DFT results

| crystal | space group | system | experiment | theory | calculated minimum vertical band gap [eV] |
|---|---|---|---|---|---|
| S5TeZn6(100) surface | C2, No. 5 | 11.6-Å-thick slab | - | HISS | 3.371 |
| SnGeO4 | Pmmm | (100) surface, 7.6 Å film | - | DFT-r2SCAN | 0.957 |
| CdHg2S3(100) surface | Imm2, No. 44 | 6.2-Å-thick slab | - | DFT-HSE06 | 1.982 |
| In5PAs2Sb2 | I-4m2 | (100) surface, 4.4 Å film | - | DFT (LDA) | 0.833 |
| BaCaCdAs2 | Cmc21 | - | - | HISS | 1.613 |
| AsBiHg(11-20) surface | P3m1, No. 156 | 8.2-Å-thick slab | - | DFT-HSE06 | 1.118 |
| zircon-type LuO4V(100) surface | I4_1/amd, No. 141 | 3.5-Å-thick slab | bulk LuO4V (I41/amd): band gap 3.87 eV (luminescence excitation spectra) | DFT-HSE06 | 5.152 |
| K5H4F | Immm | (100) surface, 5.9 Å film | - | HISS | 3.911 |